Dy₂O₂CN₂ (space group P-3m1) by hybrid DFT (HSE06) (remark: 4f levels left out) -> calculated band-gap energy 5.18 eV
ReVNb₂ (space group P4/mmm), nonmagnetic calculation by DFT (r2SCAN) -> calculated band-gap energy 0.00 eV
Ag₂CsI₃ (space group Pnma) by hybrid DFT (HSE06) -> calculated band-gap energy 3.36 eV
Cd₃HgTeSe₃ (space group R3m) by DD-r2SCANH with spin-orbit coupling -> calculated band-gap energy 0.97 eV
In₃Li₃SiTe₄Se₄ (space group P2) by hybrid DFT (HSE06) -> calculated band-gap energy 2.66 eV
MoPoO₅ (space group P2₁/c) by hybrid DFT (HSE06) -> calculated band-gap energy 3.62 eV
Ti3Hg2B4 (space group Immm) by DFT (r2SCAN) -> calculated band-gap energy 0.00 eV
Ti2Te3S (space group C2/m) by r2SCAN+rVV10 -> calculated band-gap energy 0.00 eV
CdCl2-type NiI₂ (space group R-3m) by DFT (r2SCAN) -> calculated band-gap energy 1.19 eV [experimental value: band gap 1.8 eV (single crystal, 100 K, photoconductivity)]
Ba₂O₃ (space group C2/m) by hybrid DFT (HSE06) -> calculated band-gap energy 3.96 eV
SrRuO₅ (space group P-1) by hybrid DFT (HSE06) -> calculated band-gap energy 2.07 eV
Ba2La3Zn4 (space group I4/mmm) by r2SCAN+rVV10 -> calculated band-gap energy 0.00 eV
PbZn₇Ge₈As₁₆ (space group P1) by hybrid DFT (HSE06) -> calculated band-gap energy 0.30 eV
CrZn₃CdON₄ (space group P1) by hybrid DFT (HSE06) -> calculated band-gap energy 2.14 eV
alpha-Sr₃P₂O₈ (space group R-3m) by hybrid DFT (HSE06) -> calculated band-gap energy 7.44 eV
Hf6O11F2 (space group P-1) by hybrid DFT (HSE06) -> calculated band-gap energy 5.90 eV
Ga₂AgNaO₄ (space group P-3m1) by hybrid DFT (HSE06) -> calculated band-gap energy 2.81 eV
Al₁₆BiAg₁₅Te₈S₂₄ (space group P1), nonmagnetic calculation by r2SCANh -> calculated band-gap energy 1.56 eV
SnCd₃Te₅ (space group P1) by hybrid DFT (HSE06) -> calculated band-gap energy 1.26 eV
Sn₂TiO₄ (space group P4₂/mbc) by hybrid DFT (HSE06) -> calculated band-gap energy 1.99 eV [experimental value: band gap 1.5 eV (powder, surface photovoltage spectroscopy)]
Hf₂Sc₂CuN₅ (space group R-3m) by hybrid DFT (HSE06) -> calculated band-gap energy 1.55 eV
SnHgCuAgS₄ (space group I-4) by hybrid DFT (HSE06) -> calculated band-gap energy 0.75 eV
SnNi₂Sc₂Te (space group I-42d) by hybrid DFT (HSE06) -> calculated band-gap energy 0.39 eV
Mg2Hf3Se8 (space group P213) by hybrid DFT (HSE06) -> calculated band-gap energy 1.84 eV